Calculated properties

At the rSCAN level, BAlAsSb (R3m) shows a hole effective mass (harmonic mean over directions) of 0.219 mₑ.
At the r2SCAN+rVV10 level, In8 S1 Se6 W1 (No. 156) (under 1 GPa pressure) shows a cell volume per atom of 27 Å3/atom.
According to PET-MAD-S 1.6 (machine-learned potential), C3 Ge2 Si4 Sn1 (No. 156) has an arithmetic mean of the Voigt and Reuss shear moduli of 63.20 GPa, a Hill-averaged Young's modulus of 161.0 GPa, a stiffness matrix element C11 of 196.2 GPa, a stiffness matrix element C12 of 61.57 GPa, a stiffness matrix element C13 of 71.73 GPa and a stiffness matrix element C33 of 283.9 GPa.
According to MACE-MPA-0 (machine-learned potential), Ni5 S8 (No. 12) (+1% (001) biaxial strain) has a strain energy of 1.242 meV atom⁻¹ and a half-trace of the in-plane stress tensor (compression negative) of 1.241 GPa.
At the DFT (PBEsol) level, BaIn2 (P4/nmm) (-3% uniaxial strain along [110]) shows an average Poisson strain of 0.647 %.
At the DFT (PBEsol) level, Bh-ordered CoPt (under 2 GPa pressure) shows a magnetic moment of 1.1 μ_B/atom. As measured, CoPt (CuAu type, P4/mmm) at ambient pressure has a saturation moment per atom of 1 μB (0 K, ordered state).
According to DFT (PBEsol), Ag1 O1 S1 Y1 (No. 25) has a compression modulus of 77 GPa.
At the DFT (PBE) level, YSc2GaN4 (Cm) (remark: doubtful: it includes the strain energy of another functional's geometry) shows a ΔEf of -1.3 eV atom⁻¹.
According to r2SCAN meta-GGA, CsNbS3 (Pm-3m) has a ΔEf of -1.1 eV atom⁻¹.
At the DFT (PBE) level, ScGa2AlN4 (P-42m) shows a lowest ω_opt(Γ) (< 0 if imaginary) of 180.2 cm^-1.
According to DFT (PBE), calcite-type indium(III) borate (-1.5% (0001) biaxial strain) has a cell volume per atom of 11 Å3/atom. When unstrained InBO3 (R-3c) is measured, the volume is 10.36 Å³/atom (296 K, diffraction).
According to r2SCAN meta-GGA, Cr1 F12 Pt1 Rb4 (No. 166) has a maximum local spin moment of 1.678 μB.